According to optB88-vdW, the (11-20) facet of rhombohedral TaNbFe4Al2 (No. 166) (d_slab = 8.4 Å) (remark: doubtful) has a calculated electronic band gap of 0.00 eV.
According to HSE06@PBE, the (11-20) facet of trigonal In2PAs (No. 156) (d_slab = 8.4 Å) has a calculated electronic band gap of 1.89 eV.
At the DFT (PBEsol) level, the (010) facet of monoclinic ZnSiS3 (No. 9) (d_slab = 22.2 Å) shows a calculated electronic band gap of 1.68 eV.
At the r²SCAN+D3(BJ) level, the (11-20) surface of NaBa3N (P63/mmc) (12.5 Å film) shows a calculated electronic band gap of 0.00 eV. In the lab, bulk NaBa3N (P63/mmc) shows a band gap of 0 eV (metallic, no gap).
According to DFT-LDA, monoclinic HfNbZr4Ti2Si8 (No. 6) has a calculated electronic band gap of 0.00 eV.
According to HSE06@PBE, the (010) facet of orthorhombic Ga3PAs2 (No. 44) (d_slab = 17.8 Å) has a calculated electronic band gap of 1.51 eV.
At the DFT (PBE) level, the (110) facet of half-Heusler MgNiBi (d_slab = 4.4 Å) shows a calculated electronic band gap of 0.00 eV.
At the r2SCAN meta-GGA level, rhombohedral PdPt3Se8 (No. 148) shows a calculated electronic band gap of 0.00 eV.
At the HSE06@PBE level, a sheet of HfZr3Se8 (P-3m1) (1 layer) shows a calculated electronic band gap of 1.22 eV.
At the DFT (PBE) level, a film with its surfaces parallel to the (100) planes of RbAuS (~10 Å thick, outermost Au replaced by Tl) shows a calculated electronic band gap of 0.18 eV.
According to DFT (PBEsol), the (100) facet of orthorhombic Li2GeO3 (No. 36) (d_slab = 9.6 Å) has a calculated electronic band gap of 3.74 eV. In the lab, bulk Li2GeO3 (Cmc21) shows an optical gap of 6.0 eV.
At the DFT (PBE) level, o-ZrRuP shows a calculated electronic band gap of 0.00 eV. Experimentally, ZrRuP (Pnma) has a band gap of 0 eV (C37, a metal, no gap).
According to WC, the (10-10) facet of SrMg2 Laves phase (d_slab = 11.1 Å) has a calculated electronic band gap of 0.00 eV.
At the HSEsol level, rock salt EuO shows a calculated electronic band gap of 0.00 eV. Measurements on it find a band gap of 1.1 eV (rocksalt).
According to DFT (PBE), the (010) facet of monoclinic GaAl3 (No. 12) (d_slab = 14.6 Å) has a calculated electronic band gap of 0.00 eV.
At the DFT (PBE) level, the (100) facet of monoclinic CoCu2 (No. 12) (d_slab = 12.2 Å) shows a calculated electronic band gap of 0.00 eV.